First-principles data

Task: estimate the PBEsol+SOC result for TiIrGe (F-43m).
Answer: volume per atom 17.1 Å^3/atom

Task: estimate the HSE06 hybrid DFT result for MgVN2 (R-3m).
Answer: volume per atom 9.0 Å^3/atom

Q: What does DFT (PBEsol) give for Pb3Hg5S6Se2 (P3m1)?
A: The volume per atom is 29.1 Å^3/atom.

Task: estimate the DFT (PBEsol) result for BaCF (C2/m) (-1.2% biaxial strain in the (001) plane).
Answer: volume per atom 20.6 Å^3/atom

Task: estimate the r2SCAN meta-GGA result for L12 CrNi3 (Pm-3m) (-1% uniaxial strain along [001]).
Answer: volume per atom 11.0 Å^3/atom

Q: What does PET-OMAD-S+D3(BJ) (machine-learned potential) give for KNaCu2TeSe (C2/m)?
A: The volume per atom is 21.7 Å^3/atom.

Task: estimate the HSEsol result for InAu2Sb (R-3m).
Answer: volume per atom 22.2 Å^3/atom

Q: What does DFT-LDA give for MnAu2Ga (Fm-3m)?
A: The volume per atom is 15.2 Å^3/atom.

Q: What does DFT-LDA give for KRbLi2I4 (Amm2)?
A: The volume per atom is 35.3 Å^3/atom.

Task: estimate the r2SCAN meta-GGA result for KNa2Au3SbP (R3m).
Answer: volume per atom 25.0 Å^3/atom

Q: What does PET-OMAD-S+D3(BJ) (machine-learned potential) give for aluminum selenide (Al2Se3) (R-3)?
A: The volume per atom is 19.8 Å^3/atom.
Experimentally, Al2Se3 (Cc) has a volume of 24.63 Å³/atom (diffraction).

Task: estimate the MACE-MPA-0 (machine-learned potential) result for Cs2AgCl7 (I4/mmm) (+2.4% uniaxial strain along [001]).
Answer: volume per atom 34.8 Å^3/atom